DFT (PBE) run on Ge6 Si5 Sn1 in P-4m2, #115 (remark: doubtful: it includes the strain energy of another functional's geometry) finished: formation energy = 0.07 eV/atom
DFT (PBE) run on cubic SrRuO3 finished: density of states within about 0.2 eV of the Fermi energy = 0.466 states/eV per atom, degree of spin polarisation around E_F = -0.82 %, largest atomic spin magnetic moment = 1.232 Bohr magnetons; vs experiment: SrRuO3 (perovskite, Pnma): ordered moment = 1.4 μB (for Ru, neutron diffraction)
PBE0 run on F1 Nb1 Se2 in Amm2, #38 (remark: doubtful: the run may have ended in a false, metastable or unconverged electronic or spin state) finished: calculated VBM–CBM gap = 0.58 eV
DFT (PBE) run on TiMo3C4 in C2/m (remark: doubtful: it includes the strain energy of another functional's geometry) finished: formation energy = -0.20 eV/atom
DFT (PBE) run on HfMn6SiP3 in P-6m2 finished: net magnetization = 0.71 μ_B/atom
DFT-LDA run on cuprite (Cu2O) finished: m_h* (harmonic average over directions) = 0.351 m₀; vs experiment: hole mass = 0.575 m_e (cuprite, time-resolved cyclotron resonance)
DFT (PBEsol) run on Pd in Fm-3m finished: cell volume per atom = 14.5 Å³ per atom; vs experiment: volume = 14.75 Å³/atom (diffraction)
DFT (PBEsol) run on Ge4 S5 Zn1 in I4/mmm, #139, at 2 GPa finished: cell volume per atom = 17.9 Å³ per atom
DFT (PBE) run on ordered AlAs0.5Sb0.5 in P-4m2, #115 finished: electron band mass = 0.10 m₀
CHGNet 0.3.0 (machine-learned potential) run on ordered Sr0.5Ca0.5TiO3 in I-42m, #121, +0.5% uniaxial strain along [110] finished: cell volume per atom = 11.9 Å³ per atom
DFT (PBE) run on ordered WS1.5Se0.5, nanosheet, +2% uniaxial strain along a shortest lattice vector finished: in-plane lateral strain = -0.431 %
r2SCAN meta-GGA run on Pt1 Si1 Zr1 in F-43m, #216 finished: minimum optical phonon frequency ω_min at the Γ point (imaginary modes negative) = 209.6 cm⁻¹
PET-MAD-S 1.6+D3(BJ) (machine-learned potential) run on CsNa2CuSe2 in P4mm (remark: without LO-TO splitting) finished: maximum zone-center phonon frequency (no LO-TO splitting) = 263 cm⁻¹
DFT (PBEsol) run on simple cubic BaBiO3 finished: density of states within about 0.2 eV of the Fermi energy = 0.163 states/eV per atom, energy relative to the C2/m phase = 30.15 meV atom⁻¹
optB88-vdW run on Re1 Se2 Te2 W1 in P3m1, #156 finished: density of states within about 0.2 eV of the Fermi energy = 0.707 states/eV per atom
r²SCAN+D3(BJ) run on Hf1 S1 Sn1 Te3 in Pm, #6, +3% shear strain between [010] and [100] finished: energy relative to the unstrained structure = 0.507 meV atom⁻¹, tangential stress = 0.174 GPa